Calculated properties

Within DFT (r2SCAN), β-NaS [P6_3/mmc] is found to have an average volume per atom of 21.8 Å³/atom. In experiments on NaS (R-3m), the volume is 26.23 Å³/atom (diffraction). In3GaP2As2 [Cm] (ε_biax = +1.6% in the (010) plane) was studied in DFT (PBE), where its a-axis length equals 14.19 Å, its lattice constant b equals 4.165 Å, its lattice parameter c equals 7.440 Å, its ρ equals 4.802 g/cc, its average nearest-neighbor distance equals 2.545 Å and its shortest As–neighbor distance in the first coordination shell equals 2.552 Å. Within DFT (PBEsol), NiCoSi [F-43m] is found to have a ⟨vF⟩ of 2.611 10⁵ m/s, a direction-averaged ωp of 4.318 eV and a directionally averaged resistivity–mean free path product of 9.525 10⁻¹⁶ Ω m². Na3OCl [Pm-3m] was studied in HSE06@PBE, where its computed E_gap equals 3.67 eV.